[r2SCAN+D4] CdGa2Ge2Te2I2 [#164]: calculated minimum direct energy gap = 0.74 eV
[DFT-PBEsol] ScMnNi2 [#225]: phonon-limited resistivity along the most conductive direction at 300 K = 16.75 μΩ·cm, average phonon-limited current spin polarization = 0.0 %, magnitude of the mean spin polarization P of the phonon-limited conductivity = 0.0 %, largest phonon-limited transport spin polarisation along any direction = 0.0 %
[DFT-r2SCAN] RbNb(PO4)2 [#15], temperature: 300: max. principal κ_L (300 K, BTE, r2SCAN) = 1.38 W m⁻¹ K⁻¹, lattice contribution to the thermal conductivity at 300 K (directional average, single isotope per element, r2SCAN + BTE) = 1.00 W m⁻¹ K⁻¹, 4-phonon to total scattering rate ratio for heat-carrying modes (phonon BTE, r2SCAN, 300 K) = 29 %, phonon mean free path at 50% cumulative lattice thermal conductivity at 300 K (BTE, r2SCAN) = 1.3 nm
[r2SCAN+rVV10] LaIrAs [#198]: formation energy = -1.1 eV/atom
[r2SCAN+rVV10] Li2B5N5(BH4)2 [P1]: volume per atom = 9 Å3/atom
[DFT-r2SCAN] LiPt3 [#187]: volumetric mass density = 16.88 g/cm^3, cohesion energy = 4.93 eV/atom, DOS(E_F) = 0.873 per eV per atom
[DFT-r2SCAN] BaIr2P2 [#139]: volume per atom = 20 Å3/atom; vs expt.: volume = 19.58 Å³/atom (diffraction)
[DFT-r2SCAN] Li3Cu3V2Se8 [#160]: volume per atom = 25 Å3/atom
[r2SCAN+rVV10] SrSnS3 [#62]: net spin moment = 0.0 μB/atom
[Boltzmann equation in PET-MAD, on a structure that the potential relaxed and DFT didn't] RaB2S4 [#87], temperature: 300: direction-averaged lattice thermal conductivity at 300 K from the phonon BTE with a machine-learning interatomic potential = 3.75 W m⁻¹ K⁻¹, phonon thermal conductivity in the direction of highest conductivity at 300 K from Boltzmann transport calculations with an ML potential = 9.54 W m⁻¹ K⁻¹, lowest directional lattice thermal conductivity at 300 K from the Boltzmann transport equation with a machine-learning interatomic potential = 0.86 W m⁻¹ K⁻¹, ratio of largest to smallest principal lattice thermal conductivity at 300 K from the phonon Boltzmann equation with a machine-learnt potential = 11.08, average lattice thermal conductivity without isotope scattering at 300 K from the Boltzmann transport equation with a machine-learned interatomic potential = 3.88 W m⁻¹ K⁻¹, mode-averaged relative phonon linewidth ⟨Γ/ω⟩ (MLFF + BTE, 300 K) = 5.0 %
[r2SCAN+rVV10] SiO2 [P4nc]: formation energy = -3.0 eV/atom; vs expt.: SiO2 (P3221): formation enthalpy = -910.6 kJ/mol, or -3.146 eV/atom (298.15 K, CODATA key value)
[r2SCAN+rVV10] potassium diiodoargentate [#140]: net spin moment = 0.0 μB/atom
[phonons alone in r2SCAN, at 300 K] GaHf2GeTe2 [#115]: electron λ_mfp(300 K) = 13.9 nm
[r2SCAN, of the electrons alone] LiScSe2 [Pmmn]: refractive index (RI) = 2.699, birefringence magnitude = 0.311
[r2SCAN, averaged at 300 K] TlInBr2 [Pmmn]: direction-averaged hole mass = 0.51 m₀
[DFT-r2SCAN] Y3GaS6 [#36]: ε(0) = 13